monoclinic H1 Na1 O4 Se1 (No. 14), on the lattice of NaHSO4; DFT-PBE; calculated smallest direct gap: 3.598 eV
SnSi4C5 (R3m), +1.5% shear strain between [1-100] and [0001]; DFT-PBE; mean distance to the nearest neighbour: 1.911 Å; shortest distance from Sn to its first shell of neighbours: 2.060 Å; longest distance from Sn to its first shell of neighbours: 2.214 Å
Sc2 Se1 Te2, atomically thin sheet; DFT-r2SCAN; electron affinity: 4.93 eV
trigonal indium gallium aluminum phosphide In3Ga2AlP6 (No. 156); DFT-PBEsol; bulk modulus: 74 GPa
L12 PtAu3, -0.5% uniaxial strain along [111]; EAM (force field); volume: 17.2 Å³/atom
gallium antimonide GaSb; PET-OMat-S (machine-learned potential); volume: 30.0 Å³/atom
monoclinic zirconium niobium oxide ZrNbO4 (No. 4); DFT-PBE (remark: doubtful); density of states within about 0.4 eV of the Fermi level: 0.397 states/eV per atom
monoclinic cadmium zinc oxide CdZn2O3 (No. 8), +1.5% uniaxial strain along [100]; DFT-PBEsol; energy relative to the unstrained cell: 0.754 meV/atom; uniaxial stress, positive in tension: 1.379 GPa
rock salt ZnTe; DFT-r2SCAN; density: 6.806 g/cm³; mean distance to the nearest neighbour: 2.866 Å; lattice constant a: 5.732 Å; mean distance from the Zn site to its 6 nearest neighbours: 2.866 Å; vs lab value: ZnTe (zincblende, F-43m): density = 5.64 g/cm³
orthorhombic Fe1 H1 O2 (No. 63); WC (remark: not the ground state); net magnetic moment: 0.99 μB/atom
cubic tin zinc hafnium oxide SnZn3Hf4O12 (No. 204), +2.4% uniaxial strain along [110], other dimensions held; DFT-PBEsol; uniaxial stress, positive in tension: 7.112 GPa
tetragonal sodium zinc arsenide NaZn4As3 (No. 123); PET-OMAD-S (machine-learned potential); volume: 19.9 Å³/atom; vs lab value: NaZn4As3 (R-3m): volume = 20.61 Å³/atom (200 K, diffraction)